Simulation summary

HSE06 run on Cu2ZnSnS4 [I-42m], Mn substituting for Sn, 1 in 4 finished: calculated widest gap in the density of states around E_F = 0.886 eV, calculated E_LUMO − E_HOMO = 0.000 eV, net spin magnetisation per cell = 3 Bohr magnetons, max. atomic spin moment m_s = 4.143 Bohr magnetons
M05-2X run on tetragonal perovskite CsSrCl3, point defect Se_Cl (2-fold site), substitution level 1/18 (remark: doubtful) finished: calculated widest gap in the density of states around E_F = 4.468 eV
GW (G0W0@r2SCAN) run on trigonal Cd3ZnS3Te [No. 156], point defect Mn_Zn, substitution level 1/4 finished: calculated widest gap in the density of states around E_F = 0.569 eV, calculated E_LUMO − E_HOMO = 0.569 eV
r2SCAN run on In3Ga3B2As8 [Pm], Al substituting for In (site 2 of 3), 1 in 6 finished: calculated widest gap in the density of states around E_F = 0.205 eV, calculated E_LUMO − E_HOMO = 0.205 eV
HSE06 run on monoclinic Ga2S3, point defect Rh_Ga (site 2 of 2), substitution level 1/12 (remark: doubtful) finished: calculated widest gap in the density of states around E_F = 1.188 eV; vs experiment: undoped Ga2S3 (Cc): band gap 3.2 eV
PBEsol run on monoclinic MgCd11Zn12S18Se6 [No. 8] finished: calculated widest gap in the density of states around E_F = 0.521 eV, calculated E_LUMO − E_HOMO = 0.521 eV
HSE06 run on zincblende GaAs, point defect Sb_Ga, substitution level 1/16 finished: calculated widest gap in the density of states around E_F = 0.514 eV, calculated E_LUMO − E_HOMO = 0.143 eV; vs experiment: undoped GaAs (zincblende, F-43m): band gap 1.43 eV
r2SCAN run on K3Ag3Sb2 [R-3m], As substituting for Sb, 1 in 8 finished: calculated widest gap in the density of states around E_F = 1.455 eV, calculated E_LUMO − E_HOMO = 1.455 eV
r2SCANh run on Sr4PbS5 [I4/mmm], O substituting for S (next to 6 Sr), 1 in 25 finished: calculated widest gap in the density of states around E_F = 2.137 eV, calculated E_LUMO − E_HOMO = 2.137 eV
HSE06 run on monoclinic Ba2Sc2O5 [No. 15] finished: calculated widest gap in the density of states around E_F = 4.793 eV, calculated E_LUMO − E_HOMO = 4.793 eV
HISS run on HfTiO4 [Pnc2] finished: calculated widest gap in the density of states around E_F = 5.686 eV, calculated E_LUMO − E_HOMO = 5.686 eV; vs experiment: HfTiO4 (orthorhombic, Pbcn): optical gap 3.42 eV (film, annealed, indirect allowed transition, XPS Hf:Ti 0.38:0.62, optical absorption)
TPSSh run on orthorhombic MgSiN2 [Pna21] finished: calculated widest gap in the density of states around E_F = 5.017 eV, calculated E_LUMO − E_HOMO = 5.017 eV; vs experiment: band gap 5.6 eV (X-ray emission and absorption)
HISS run on chalcopyrite AgGaSe2, point defect C_Se, substitution level 1/16 finished: calculated widest gap in the density of states around E_F = 0.997 eV, calculated E_LUMO − E_HOMO = 0.866 eV; vs experiment: undoped AgGaSe2 (chalcopyrite, I-42d): band gap 1.8 eV (298 K)
HSE06 run on tetragonal Cu2MnSiSe4 [No. 121], point defect B_Si, substitution level 1/4 finished: calculated widest gap in the density of states around E_F = 1.641 eV, calculated E_LUMO − E_HOMO = 0.000 eV, net spin magnetisation per cell = 19 Bohr magnetons, max. atomic spin moment m_s = 4.466 Bohr magnetons
r2SCAN run on tetragonal BaSc2O4 [No. 141], point defect Cl_O, substitution level 1/16 finished: calculated widest gap in the density of states around E_F = 2.883 eV, calculated E_LUMO − E_HOMO = 0.565 eV
SCAN0 run on α-MoO3 [Pnma], Li substituting for Mo, 25% Li finished: calculated widest gap in the density of states around E_F = 3.125 eV, calculated E_LUMO − E_HOMO = 3.125 eV, net spin magnetisation per cell = 3 Bohr magnetons, max. atomic spin moment m_s = 0.901 Bohr magnetons; vs experiment: undoped MoO3 (orthorhombic layered, Pnma): band gap 3.0 eV